DFT results

## Ba$_{6}$SnO$_{8}$ in Fm$\bar{3}$m, #225
SevenNet-0 (machine-learned potential) results
lowest ω$_{opt}$(Γ) (< 0 if imaginary): 48.33 cm-1

## CuCrS2 in R3m
PBEsol results
crystal density: 4.211 g/cm^3
average nearest-neighbor distance ⟨d$_{NN}$⟩: 2.230 angstrom
cell parameter a: 3.734 angstrom
c lattice constant: 17.61 angstrom
mean Cr-site bond distance (CN = 4): 2.272 angstrom
experiment: a = 3.48, c = 18.689 Å (layered rhombohedral, ordered, hexagonal setting, powder X-ray diffraction)